Computed values

Crystal	Symmetry	System	Functional	Remark	Result	measured
Ruddlesden-Popper Ba2PbO4	I4/mmm	+1.8% shear strain between [001] and [110]	PET-OMAD-S (machine-learned potential)	without LO-TO splitting	highest phonon wavenumber at q = 0 (without LO–TO splitting) 547 cm-1	-
silicon (Si)	#12	-	GFN1-xTB (tight binding)	-	volume 22.9 Å3/atom	Si (Fd-3m): volume = 20.02 Å³/atom (diffraction)
O3-NaCoO2	R-3m	-	GGA-PBE	-	crystallographic density Dx 4.900 g cm⁻³; nearest-neighbor distance averaged over all atoms 2.050 Å; unit cell dimension a 2.928 Å; lattice constant c 15.60 Å; avg. NN distance at the Na site (6 neighbors) 2.343 Å	a = 2.888, c = 15.599 Å (rhombohedral layered, 300 K, hexagonal setting, powder XRD)
awaruite (FeNi3)	-	under biaxial strain of -3% in the (001) plane	DFT-LDA	-	net spin moment 1.16 μB/atom	unstrained Fe0.25Ni0.75 (Pm-3m): saturation moment per atom = 1.22 μB (single crystal, 300 K, atomically ordered, volume magnetization)
LuScO3	Pnma	on the lattice of GdScO3	GGA-PBE	-	nearest-neighbor distance averaged over all atoms 2.150 Å; avg. NN distance at the Lu site (8 neighbors) 2.510 Å	-
ordered Ga0.5Al0.5P	#115	-	PET-OMAD-S+D3(BJ) (machine-learned potential)	-	volume 19.8 Å3/atom	-
V3O2F4	Pmn21	-	RPBE	doubtful: it includes the strain energy of another functional's geometry	ΔHf -2.59 eV/atom	-
ordered Al0.75Ga0.25N	#221	under biaxial strain of +0.75% in the (001) plane	GGA-PBEsol	without LO-TO splitting	highest phonon wavenumber at q = 0 (without LO–TO splitting) 683 cm-1	-
tin(IV) selenide (SnSe2)	#122	-	GGA-PBE	-	frequency of the lowest Γ-point optical mode (negative values denote imaginary frequencies) 34.50 cm-1	-
B2 ruthenium aluminide	#221	uniaxially strained by +2% along [111], zero transverse strain	GGA-PBE	without LO-TO splitting	highest phonon wavenumber at q = 0 (without LO–TO splitting) 306 cm-1	-
InFeMo	#107	-	RPBE	-	ΔHf 0.23 eV/atom	-
ordered Cd0.5Zn0.5Se	#156	-	PBE+D3(BJ)	-	conduction-band effective mass 0.07 m₀	-